Computed values

Task: estimate the r2SCAN result for a (001)-oriented surface of rock-salt SeSn [Fm-3m] (12.0 Å thick).
Answer: ionisation energy 4.34 eV
In experiments on SeSn (orthorhombic (GeS-type, Pnma)), the ionisation energy is 4.92 eV ((100) face, XPS secondary cut-off).

Q: What does SCAN give for a (11-20)-oriented surface of CSi [P-6m2] (10.8 Å thick)?
A: The ionisation energy is 5.21 eV.
Experiment gives CSi (cubic, F-43m) an ionisation energy of 7 eV (photoemission threshold).

Task: estimate the PBE0@PBE result for the (010) surface of Ga2AlP2As [Cm] (3.9 Å film).
Answer: ionisation energy 6.42 eV

Q: What does PBEsol give for a (11-20)-oriented surface of BiO6SbSr [P312] (8.2 Å thick)?
A: The ionisation energy is 6.91 eV.

Task: estimate the PBE result for a (100)-oriented surface of HfO4Zr [I-4m2] (6.0 Å thick).
Answer: ionisation energy 6.45 eV

Q: What does RPBE+D3(BJ) give for the (110) surface of HgTe [F-43m] (14.1 Å film)?
A: The ionisation energy is 4.56 eV.
In experiments on HgTe (F-43m), the ionisation energy is 5.5 eV (photoelectric threshold).

Q: What does PBEsol give for a (100)-oriented surface of BCu2GaSe4 [I-4] (10.8 Å thick)?
A: The ionisation energy is 5.31 eV.

Q: What does PBE give for a (11-20)-oriented surface of Ge3Si2Sn [P3m1] (H-passivated thin film, t = 6.1 Å)?
A: The ionisation energy is 4.75 eV.

Q: What does r2SCAN give for a (110)-oriented surface of zinc-blende GeSi (H-passivated thin film, t = 9.8 Å)?
A: The ionisation energy is 4.63 eV.

Q: What does BLYP give for a (11-20)-oriented surface of CaNPZr [R3m] (3.5 Å thick)?
A: The ionisation energy is 3.79 eV.

Task: estimate the HSE06 result for a (100)-oriented surface of Mg2N4SiSn [I-4] (4.7 Å thick).
Answer: ionisation energy 4.92 eV

Q: What does PBE give for a (11-20)-oriented surface of w-BN (6.4 Å thick)?
A: The ionisation energy is 6.47 eV.

Q: What does LDA give for a (010)-oriented surface of GeN4Si2 [P2_1/m] (5.9 Å thick)?
A: The ionisation energy is 6.58 eV.

Task: estimate the LDA result for a (110)-oriented surface of orthorhombic tridymite (O2Si) [C222_1] (13.2 Å thick).
Answer: ionisation energy 6.42 eV
In the lab, O2Si (amorphous) shows an ionisation energy of 9.4 eV.

Q: What does PBEsol give for a (010)-oriented surface of Al4AsP3 [Cm] (9.8 Å thick)?
A: The ionisation energy is 5.62 eV.

Q: What does rev-vdW-DF2 give for a two-dimensional crystal of PSi [C2/m] (number of layers: 2)?
A: The ionisation energy is 5.66 eV.

Task: estimate the PBE result for a (010)-oriented surface of C2Ca-II [C2/c] (6.1 Å thick).
Answer: ionisation energy 4.87 eV

Task: estimate the PBE+D3(BJ) result for a (010)-oriented surface of Al3GaP4 [Cm] (7.7 Å thick).
Answer: ionisation energy 5.70 eV

Task: estimate the r2SCAN+D3(BJ)-ATM result for a sheet of BiSbTe3 [Cm] (2 layers) (remark: doubtful).
Answer: ionisation energy 4.87 eV

Q: What does PBE+D3(BJ) give for a sheet of beta-InSe [P63/mmc] (1 layer)?
A: The ionisation energy is 6.00 eV.

Task: estimate the LDA result for the (111) surface of diamond cubic Si [Fd-3m] (9.4 Å film, hydrogen-capped).
Answer: ionisation energy 4.92 eV

Q: What does HSE06@PBE give for a (11-20)-oriented surface of MgO2Zn [P3m1] (8.2 Å thick)?
A: The ionisation energy is 7.23 eV.

Q: What does vdW-DF-cx give for a two-dimensional crystal of trigonal In2S3 [P-3m1] (1-layer)?
A: The ionisation energy is 6.93 eV.

Q: What does PBE give for a (11-20)-oriented surface of N2SiZn [P3m1] (9.1 Å thick)?
A: The ionisation energy is 5.11 eV.